Computed values

Ti3MoCu3 [R3m, #160], P = 3 GPa
functional: MACE-MPA-0 (machine-learned potential)
average volume per atom: 14 Å^3/atom

Sc2FeVO6 [R3, #146]
functional: rMS-RPBEl
mean density of states in a window of roughly ±0.2 eV centred on EF: 0.996 states/eV per atom
electron spin polarization in an energy window around EF: 18.39 %
maximum site-projected spin moment: 3.882 μB

ruthenium dioxide [C2/m, #12]
functional: GGA-PBEsol
calculated electronic band gap: 0.0 eV
experiment: RuO2 (phase not stated): band gap = 0 eV (metallic, no gap)

yttrium hexaboride [Pm-3m, #221]
functional: rVV10
calculated electronic band gap: 0.0 eV

rock-salt CdTe [Fm-3m], -0.75% biaxial strain in the (110) plane
functional: MACE-MPA-0 (machine-learned potential)
average volume per atom: 29 Å^3/atom
experiment: unstrained CdTe (F-43m): volume = 34.01 Å³/atom (diffraction)

MgSc2N [P63/mmc], +3% biaxial strain in the (0001) plane
functional: GGA-PBEsol
calculated electronic band gap: 0.0 eV

C24H20Si [P-42_1c, #114], (110) biaxial strain, ε = +1%
functional: HSE06+D3
average volume per atom: 10 Å^3/atom
experiment: unstrained C24H20Si (P-421c): volume = 10.29 Å³/atom (293 K, diffraction)

Pd3Sn [Fm-3m, #225]
functional: BEEF-vdW
mean density of states in a window of roughly ±0.2 eV centred on EF: 0.444 states/eV per atom
⟨vF⟩: 7.950 10⁵ m/s

CaAu2 [P6/mmm]
functional: PET-OMat-S (machine-learned potential)
lowest zone-centre optic mode frequency (negative when imaginary): 50.55 cm^-1

BaSr2CaS4 [Cmmm]
functional: GGA-PBEsol
calculated direct gap Eg,dir: 2.092 eV

C12H10I2ZnN2O4 [P-1, #2]
functional: HSE06+D3
average volume per atom: 12 Å^3/atom

ordered Hg0.75Mg0.25S [Amm2, #38]
functional: GGA-PBEsol
enthalpy of formation: -0.5 eV per atom